First-principles data

NiSi (P63/mmc) (started as wurtzite) was studied in GFN1-xTB (tight binding), where its volume equals 16.5 Å³/atom. Experimentally, NiSi (Pnma) has a volume of 12.10 Å³/atom (diffraction). Within DFT-LDA, ferrite (Fe) is found to have a volume of 10.4 Å³/atom. Measurements on it find a volume of 11.64 Å³/atom (10 K, diffraction). SiSe$_2$ (P4$_2$/mnm, no. 136) was studied in DFT-LDA, where its volume equals 20.4 Å³/atom. In the lab, SiSe2 (Ibam) shows a volume of 28.28 Å³/atom (diffraction). Within DFT (PBE), WMo2 (Fmmm) (-0.75% biaxial strain in the (001) plane) is found to have a volume of 15.8 Å³/atom. Within CHGNet 0.3.0 (machine-learned potential), L10 NiFe (P4/mmm, no. 123) is found to have a volume of 11.2 Å³/atom. As measured, NiFe (P4/mmm) has a volume of 11.49 Å³/atom (diffraction). SiGe$_3$O$_8$ (C2, no. 5) (-1.6% (010) biaxial strain) was studied in PET-MAD-S 1.6 (machine-learned potential), where its volume equals 14.2 Å³/atom. Ca$_2$ScTaO$_6$ (P4/mmm, no. 123) was studied in SevenNet-0 (machine-learned potential), where its volume equals 13.2 Å³/atom. Within MACE-MPA-0 (machine-learned potential), KLaHf2O6 (I-42m) is found to have a volume of 13.8 Å³/atom. MnFe$_2$Ni (C2/m, no. 12) (+1% (001) biaxial strain) was studied in PET-OMat-S (machine-learned potential), where its volume equals 11.4 Å³/atom. ruthenarsenite (RuAs) (-1% axial strain in the [001] direction) was studied in DFT (r2SCAN), where its volume equals 15.2 Å³/atom. Within PET-OMat-S (machine-learned potential), C14 TiMn$_2$ (-1.5% (0001) biaxial strain) is found to have a volume of 12.4 Å³/atom. In the lab, unstrained TiMn2 (P63/mmc) shows a volume of 13.38 Å³/atom (diffraction). Within CHGNet 0.3.0 (machine-learned potential), Li$_2$PbMgP$_2$O$_8$ (P$\bar{3}$, no. 147) (-0.8% axial strain in the [11$\bar{2}$0] direction) is found to have a volume of 11.2 Å³/atom.